Simulation summary

Task: estimate the DFT-PBEsol result for TiHfCN [P4/mmm].
Answer: volume 11 Å³ per atom

Task: estimate the DFT (r2SCAN) result for orthorhombic Pb3 S1 Sn3 Te5 [Pmmm, orthorhombic].
Answer: volume 32 Å³ per atom

Q: What does DFT-PBE give for pyrochlore calcium pyrotantalate?
A: The volume is 13 Å³ per atom.
Experimentally, Ca2Ta2O7 (Fd-3m) has a volume of 12.67 Å³/atom (diffraction).

Task: estimate the PET-OMat-S (machine-learned potential) result for tetragonal N5 Nb2 Ti2 V1 [I4mm, tetragonal] (-1% (100) biaxial strain).
Answer: volume 10 Å³ per atom

Task: estimate the DFT (r2SCAN) result for rhombohedral Al4 Cl7 [R3̄m, rhombohedral] (external pressure of 4 GPa).
Answer: volume 23 Å³ per atom

Q: What does SevenNet-l3i5+D3(BJ) (machine-learned potential) give for rhombohedral gallium(III) oxide [R3m, rhombohedral]?
A: The volume is 10 Å³ per atom.
When Ga2O3 (C2/m) is measured, the volume is 10.44 Å³/atom (273 K, diffraction).

Q: What does PET-OMat-S (machine-learned potential) give for fcc tantalum metal?
A: The volume is 19 Å³ per atom.
As measured, Ta (P-421m) has a volume of 18.44 Å³/atom (295 K, diffraction).

Q: What does rev-vdW-DF2 give for monoclinic Mn1 Ni1 P2 S6 [C2, monoclinic]?
A: The volume is 19 Å³ per atom.

Q: What does DFT-PBE give for rhombohedral Al1 Ga1 In2 O6 [R3, rhombohedral]?
A: The volume is 11 Å³ per atom.

Task: estimate the DFT (r2SCAN) result for orthorhombic silicon dioxide [C222₁, orthorhombic].
Answer: volume 15 Å³ per atom
Experiment gives it a volume of 15.08 Å³/atom (diffraction).

Q: What does DFT-PBEsol give for tetragonal dimolybdenum nitride (-2.4% (001) biaxial strain)?
A: The volume is 11 Å³ per atom.
As measured, unstrained Mo2N (I41/amd) has a volume of 11.76 Å³/atom (diffraction).

Q: What does DFT-PBEsol give for L12 NbRu₃ [Pm3̄m, cubic] (external pressure of 7.5 GPa)?
A: The volume is 14 Å³ per atom.

Q: What does DFT-PBE give for monoclinic Mo2 W5 [C2/m, monoclinic]?
A: The volume is 16 Å³ per atom.

Task: estimate the PET-OMat-S (machine-learned potential) result for tetragonal Ge1 S4 Si1 [I4̄, tetragonal].
Answer: volume 24 Å³ per atom

Q: What does GFN1-xTB (tight binding) give for rhombohedral C1 Si7 [R3, rhombohedral]?
A: The volume is 17 Å³ per atom.

Q: What does r²SCAN+rVV10 give for NaCsSe [P4/nmm]?
A: The volume is 37 Å³ per atom.
As measured, it has a volume of 33.56 Å³/atom (diffraction).

Q: What does MACE-MPA-0 (machine-learned potential) give for monoclinic Al3 Ga1 O8 Zn2 [Cm, monoclinic] (+1% [010] uniaxial strain)?
A: The volume is 10 Å³ per atom.

Task: estimate the RPBE result for orthorhombic Cu2 Nb1 Ti1 [Pmm2, orthorhombic].
Answer: volume 15 Å³ per atom

Q: What does r²SCAN+D3(BJ) give for monoclinic Mo4 S7 Se1 [Cm, monoclinic] (+0.5% [010] uniaxial strain)?
A: The volume is 18 Å³ per atom.

Q: What does SCAN give for TiPtSiGe [Pmn21]?
A: The volume is 16 Å³ per atom.

Task: estimate the PET-OMAD-S (machine-learned potential) result for rock-salt barium sulphide.
Answer: volume 32 Å³ per atom
Experiment gives it a volume of 32.58 Å³/atom (diffraction).

Task: estimate the DFT-PBEsol result for monoclinic Al4 As5 Ga1 [Cm, monoclinic] (-3% [001] uniaxial strain).
Answer: volume 23 Å³ per atom

Task: estimate the optB88-vdW result for Ba3SrO4 [Pm-3m].
Answer: volume 20 Å³ per atom

Task: estimate the PET-MAD-S 1.6 (machine-learned potential) result for orthorhombic Al2 As2 In1 P1 [Imm2, orthorhombic] (+1.2% (010) biaxial strain).
Answer: volume 24 Å³ per atom

Q: What does DFT-PBE give for cubic Li1 Pd3 [Pm3̄m, cubic]?
A: The volume is 15 Å³ per atom.

Q: What does MACE-MPA-0 (machine-learned potential) give for orthorhombic Al7 Co1 Cu4 Ir4 [Cmm2, orthorhombic] (-1.5% (100) biaxial strain)?
A: The volume is 13 Å³ per atom.

Q: What does PET-OMat-S (machine-learned potential) give for rhombohedral Co2 Ni1 Ru1 Si8 [R3m, rhombohedral] (-1% (101̄0) biaxial strain)?
A: The volume is 13 Å³ per atom.

Q: What does PET-OMat-S (machine-learned potential) give for orthorhombic Ga2 Se1 Te3 Tl2 [Fmm2, orthorhombic]?
A: The volume is 31 Å³ per atom.

Task: estimate the SevenNet-0 (machine-learned potential) result for monoclinic Al1 Ga1 O6 Sc2 [Cm, monoclinic] (-0.75% [100] uniaxial strain).
Answer: volume 11 Å³ per atom

Q: What does DFT-PBEsol give for B20 nickel monosilicide [P2₁3, cubic]?
A: The volume is 11 Å³ per atom.
As measured, NiSi (Pnma) has a volume of 12.09 Å³/atom (diffraction).

Task: estimate the PET-OMat-S (machine-learned potential) result for orthorhombic Hf1 Mo2 Si4 Zr1 [Pmm2, orthorhombic] (external pressure of 4 GPa).
Answer: volume 16 Å³ per atom

Task: estimate the DFT-PBE result for tetragonal Ba1 Cu1 Hf1 O4 [I4mm, tetragonal] (external pressure of 8 GPa).
Answer: volume 13 Å³ per atom